According to r²SCAN, Rb2MgMnF6 (Fm-3m) (spins ferromagnetic) (remark: doubtful) has a hole eff. mass (directional harmonic avg.) of 6.828 m_0.

At the WC level, AlAuSr (Pnma) shows a density of states N(E) averaged over approximately E_F ± 0.4 eV of 0.481 states/eV per atom.

At the vdW-DF2 level, Cu₂Te₄TiZn (Aem2) (remark: doubtful: it includes the strain energy of another functional's geometry) shows an enthalpy of formation of -0.29 eV/atom.

According to MS2, Co₂CrGe Heusler alloy (-1.5% biaxial strain in the (110) plane) has a net magnetic moment μ of 1.00 Bohr magnetons per atom.

According to PBEsol, CaSe₂Y (P6₃/mmc) (remark: without LO-TO splitting) has a highest optical phonon frequency at Γ of 207 cm^-1.

According to r²SCAN, CoIr₃ (I4/mmm) (-2% uniaxial strain along [001]) has a net magnetic moment μ of 0.66 Bohr magnetons per atom.

At the r2SCAN0 level, chalcopyrite CuGaSe2 (I-42d) (+3.6% shear strain between [110] and [001]) shows a calculated bandgap energy of 2.18 eV. Experiment gives unstrained CuGaSe2 (chalcopyrite, I-42d) a band gap of 1.63 eV (298 K, one of two listed values).

At the mBEEF level, Au₆TiY (Pmm2) shows a density of states N(E) averaged over approximately E_F ± 0.2 eV of 0.471 states/eV per atom.

According to PBEsol+DMFT, MoOsTa₂ (Fm3̄m) has a largest long-lived d-shell local moment in the paramagnetic state of 0.012 Bohr magnetons, a largest equal-time local magnetic moment of any d shell of 1.657 Bohr magnetons and a mass enhancement m*/m of 1.027.

According to rev-vdW-DF2, Zr2VS4Te2 (Cm) has a cell volume per atom of 24.3 Å³/atom.

According to PET-OMAD-S (machine-learned potential), Mg2ZnBN3 (I4/mmm) has a bulk elastic modulus of 123 GPa.

At the PET-OMat-S (machine-learned potential) level, B11 AuTi (P4/nmm) shows a cell volume per atom of 17.1 Å³/atom. In experiments on AuTi (Pm-3m), the volume is 17.23 Å³/atom (diffraction).

At the PET-OMat-S (machine-learned potential) level, Hg₃STe₃Zn (R3m) shows an enthalpy of formation of -0.23 eV/atom.

According to GAM, Al₆AsN₂P₃ (P3m1) (at 4 GPa) has a reflectance (589 nm) of 24.43 %, a refractive index at 589 nm of 2.951, an imaginary part of the refractive index at 589 nm of 0.105, a refractive index at 193 nm of 1.918 and an imaginary part of the refractive index at 193 nm of 2.544.

According to PBEsol, 2H-BaNiO3 (P63/mmc) (+2% biaxial strain in the (0001) plane) has an average electron effective mass of 1.41 m_0.

According to mBEEF, Co₂Pu (Fd3̄m) (remark: doubtful) has a density of states N(E) averaged over approximately E_F ± 0.2 eV of 2.218 states/eV per atom, a DOS spin polarization near E_F of 88.75 % and a maximum local spin moment of 5.579 Bohr magnetons.

According to AM05, Au₂BiIn₃Pd₁₀ (Pmmm) (remark: doubtful: it includes the strain energy of another functional's geometry) has an enthalpy of formation of -0.38 eV/atom.

At the PBEsol+SOC level, Hg₂U (P6/mmm) shows a net magnetic moment μ of 0.98 Bohr magnetons per atom.

At the PET-OMat-S (machine-learned potential) level, ZrCu4Mg (F-43m) shows a cell volume per atom of 14.6 Å³/atom.

At the PBEsol level, Co₆Ir₃MoNb₂ (Pmmm) (-1.2% biaxial strain in the (001) plane) shows a net magnetic moment μ of 0.00 Bohr magnetons per atom.

At the vdW-DF2 level, NbTi₅ (Amm2) (remark: doubtful: it includes the strain energy of another functional's geometry) shows an enthalpy of formation of 0.06 eV/atom.

According to HSE06+D3(BJ), ReS₄Se₂Ta₂ (P3m1) (remark: doubtful) has an enthalpy of formation of -0.92 eV/atom.

According to vdW-DF-C09, Li2CaGe (Fm-3m) has an enthalpy of formation of -0.50 eV/atom.

According to PBEsol, CSe₄Y₅ (I4/m) has a density of states N(E) averaged over approximately E_F ± 0.2 eV of 0.432 states/eV per atom, a polycrystalline shear modulus in the Voigt-Reuss-Hill approximation of 50.44 GPa, a polycrystalline Young's modulus (Hill) of 126.8 GPa, a Poisson's ratio (Voigt–Reuss–Hill average) of 0.257, a longitudinal wave speed c_L in a polycrystal of 5.112 km/s and a polycrystalline transverse sound velocity of 2.925 km/s.

According to PBEsol+D3, elemental silicon-V (started as Cmcm) (remark: doubtful: differences from other cells or methods may come from unequal k-meshes, smearings or other settings) has a reflectance (589 nm) of 69.99 %, a refractive index at 589 nm of 4.979 and an imaginary part of the refractive index at 589 nm of 5.532. In experiments on Si (Fd-3m), the refractive index is 3.4524 (at 2000 nm).

At the GW (G0W0@r2SCAN) level, O₇TaY₃ (Cmcm) shows a calculated smallest direct gap of 5.622 eV.

According to PET-OMAD-S (machine-learned potential), calcium scandium oxide (Pnma) has a cell volume per atom of 11.5 Å³/atom. Experimentally, it has a volume of 12.20 Å³/atom (diffraction).

According to TPSS, B2 NiTi (Pm-3m) (at 16 GPa) has a reflectance (589 nm) of 29.28 %, a refractive index at 589 nm of 2.476, an imaginary part of the refractive index at 589 nm of 1.386, a refractive index at 193 nm of 0.712 and an imaginary part of the refractive index at 193 nm of 2.338.

At the r²SCAN level, Al₄In₂P₅Sb (P3m1) shows an average electron effective mass of 0.37 m_0.

At the MACE-MPA-0 (machine-learned potential) level, rutile (titanium(IV) oxide) shows a polycrystalline shear modulus in the Voigt-Reuss-Hill approximation of 103.6 GPa, a polycrystalline Young's modulus (Hill) of 264.8 GPa, an elastic stiffness c11 of 248.0 GPa, an elastic stiffness c12 of 166.8 GPa, an elastic stiffness c13 of 139.0 GPa and an elastic stiffness c33 of 436.9 GPa. Measurements on it find a shear modulus of 113.6 GPa (rutile, 298 K), a Young's modulus of 283 GPa (rutile, ceramic), a C11 of 273 GPa (rutile, single crystal, 293 K), a C12 of 173.3 GPa (rutile, single crystal), a C13 of 146 GPa (rutile, 298 K) and a C33 of 480 GPa (rutile, 298 K).

According to SevenNet-l3i5 (machine-learned potential), Pt5Cu7 (Cmmm) has an enthalpy of formation of -0.10 eV/atom.

At the HSEsol+SOC level, AlCuGaPt (F4̄3m) (remark: without LO-TO splitting) shows a highest optical phonon frequency at Γ of 267 cm^-1.